Calculated properties

MS2 predicts that NaCl-type SnSe (remark: doubtful: the gap is so narrow that the bands may be crossed or inverted) has a calculated lowest direct bandgap of 0.092 eV. In the lab, SnSe (orthorhombic layered, Pnma) shows a smallest direct gap of 1.06 eV (single crystal, 300 K, spectroscopic ellipsometry).

GGA-PBEsol predicts that Ga-site Ge in Ga₄Mn (R3̄m, No. 166) (substituted fraction x = 1/24) has an a of 7.842 Å, a length of lattice vector c of 4.779 Å, a ⟨d_NN⟩ (dopant site, 2-fold coordination) of 2.357 Å and a volume change per atom of 0.021 %.

GGA-PBEsol gives Ga₂Tl₂SeTe₂S (Pm, No. 6) a calculated density of 7.033 g/cm3, a mean nearest-neighbour distance of 2.651 Å, an a of 8.109 Å, a unit-cell parameter b of 6.520 Å, a length of lattice vector c of 8.170 Å and an angle β between the conventional lattice vectors a and c of 91.28 degrees.

PET-OMat-S+D3(BJ) (machine-learned potential) predicts that PtSnS₂Se₂ (C2/m, No. 12) has a lowest Γ-point phonon frequency excluding acoustic modes (imaginary reported as negative) of 79.23 cm^-1.

GGA-PBEsol gives GeAs₃ (Im3̄m, No. 229) a V/N of 19.4 A^3/atom.

GGA-PBE gives a (001) film of SnSb (about 9 Å thick, with Y for the outermost Sn) a work function Φ of 4.02 eV.

GGA-PBEsol predicts that a free-standing 2D crystal of ZrSeTe (in-plane strain ε_xx = ε_yy = -2%) has a density of states within about 0.4 eV of the Fermi energy of 0.262 states/eV per atom.

SevenNet-0 (machine-learned potential) predicts that TaNbC2 (P-6m2) (remark: without LO-TO splitting) has a highest Γ-point phonon frequency of 611 cm^-1.

EAM (force field) gives CuNiCo (I4mm, No. 107) a Hill-averaged shear modulus G_H of 70.78 GPa, an aggregate Young's modulus Y (VRH) of 184.6 GPa, a C11 of 278.8 GPa, a C12 of 64.73 GPa, a C13 of 129.8 GPa and a C33 of 207.5 GPa.

HSE06 predicts that the (100) facet of PdSeS (Pca2₁, No. 29) (8.7 Å slab) (remark: doubtful: the k-points may have missed a band edge, or a crossing of bands) has an E_vac − E_CBM of 4.71 eV.

LDA gives a neutral Al vacancy in CuAu-ordered AlInAs₂ (P4̄m2, No. 115) (-2.4% biaxial (001) strain, 32-atom supercell, elemental reference states) (remark: doubtful: it includes the strain energy of another functional's geometry) a ΔE_f of 3.84 eV.

GGA-PBE gives Hg-site In in HgCdTe₂ (R3m, No. 160) (substituted fraction x = 1/7) (remark: doubtful) a ΔE_sub of -0.16 eV.

GGA-PBEsol predicts that HfWTi2O8 (Cmm2) has an a of 6.595 Å, a unit-cell parameter b of 6.705 Å and a length of lattice vector c of 6.041 Å.

TASK predicts that Ga-site Fe (site 1 of 2) in GaInSe₂ (P3m1, No. 156) (substituted fraction x = 1/8) has a calculated widest band gap in the vicinity of the Fermi level of 0.428 eV and a calculated ε(lowest unoccupied) − ε(highest occupied) of 0.272 eV.

GGA-PBEsol predicts that K-site Mg in rhombohedral NbKO₃ (R3m, No. 160) (substituted fraction x = 1/7) has a ΔE_sub of 0.51 eV.

LAK predicts that a free-standing 2D crystal of NbScN₂Br₂ (Pmm2, No. 25) (2-layer-thick film) (remark: doubtful) has an E_vac − E_CBM of 6.93 eV.

r²SCAN predicts that TaSi₅C₆ (P3m1, No. 156) has an E_form of -0.22 eV/atom.

GGA-PBE predicts that Al substituting for Zn (site 1 of 2) in MgZnO2 (P3m1) (1 in 8) has an a of 3.293 Å, a length of lattice vector c of 10.46 Å, a ⟨d_NN⟩ (dopant site, 4-fold coordination) of 1.818 Å and a volume change per atom of -0.067 %.

GGA-PBEsol gives a neutral Ir-on-Li antisite in LiIrGa2 (I4/mmm) (under +1.5% of biaxial strain in the (001) plane, 32-atom cell, from the pure elements) a ΔE_f of 0.31 eV.

GGA-PBEsol predicts that MgCd4O5 (Cm) has an E_form of -1.32 eV/atom.

PBEsol+D3(BJ) predicts that fluorite-type BaCl₂ has a V/N of 30.8 A^3/atom. Experiment gives it a volume of 32.95 Å³/atom (diffraction).

GGA-PBEsol predicts that the (112̄0) facet of Sn₂SSe (R3̄m, No. 166) (6.2 Å slab) has a work function Φ of 4.17 eV.

LDA gives Zn-site Al (site 2 of 3) in Zn₃Cd₂MgO₆ (P3m1, No. 156) (substituted fraction x = 1/9) (remark: doubtful: it includes the strain energy of another functional's geometry) a ΔE_sub of -3.83 eV.

vdW-DF-cx gives the (112̄0) facet of MoN (P6₃/mmc, No. 194) (7.1 Å slab) a density of states within about 0.2 eV of the Fermi energy of 0.607 states/eV per atom.